First-principles data

compound & space group & case & method & remark & result & experiment \\
\hline
Cs$_2$F$_6$V & P$\bar{3}$m1 & - & r²SCAN+rVV10 & the magnetic order is undecided & total magnetic moment per atom 0.11 μB per atom & - \\
As$_3$Ca$_3$La & R3c & - & r²SCAN & - & average volume per atom 26.5 Å³/atom & - \\
B$_4$TbV & Cmmm & - & GGA-PBE & - & formation energy -0.70 eV per atom & - \\
Li2SiF6 & P-31m & - & HSE06 & - & total magnetic moment per atom 0.00 μB per atom & - \\
Al$_2$Dy$_3$ & P4$_2$/mnm & non-spin-polarized & GGA-PBE & - & average volume per atom 25.7 Å³/atom & - \\
Ge$_2$Ni$_3$Si & P6$_3$/mmc & - & r²SCAN & - & bulk elastic modulus 163 GPa & - \\
CsCuNaS$_3$ & C2 & - & r²SCAN & - & formation energy -0.79 eV per atom & - \\
Ag$_2$PS$_3$ & P312 & - & r²SCAN+D4 & - & average volume per atom 21.3 Å³/atom & Ag2PS3 (P212121): volume 20.21 Å³/atom (diffraction) \\
CrCuO$_5$P & C2/c & - & r²SCAN & - & site magnetic moment (max.) 2.40 μB; magnetization 0.27 T; energy by which FM order is favored over the best competing order -43 meV per magnetic atom & - \\
Ba$_3$Bi$_4$Hg$_3$ & I$\bar{4}$3d & - & GGA-PBE & - & density 8.78 g/cm³; formation energy with respect to competing phases -7 meV atom⁻¹; cohesive energy per atom 2.24 eV per atom; DOS(E$_F$) 0.116 per eV per atom & - \\
Ag$_4$IrO$_4$ & I422 & - & r²SCAN & - & total magnetic moment per atom 0.00 μB per atom & - \\
Ge$_3$S$_2$Se$_3$Zr & P3m1 & - & r²SCAN+rVV10 & - & density 4.74 g/cm³; formation energy with respect to competing phases 48 meV atom⁻¹; cohesive energy per atom 4.31 eV per atom; DOS(E$_F$) 0.18 per eV per atom & - \\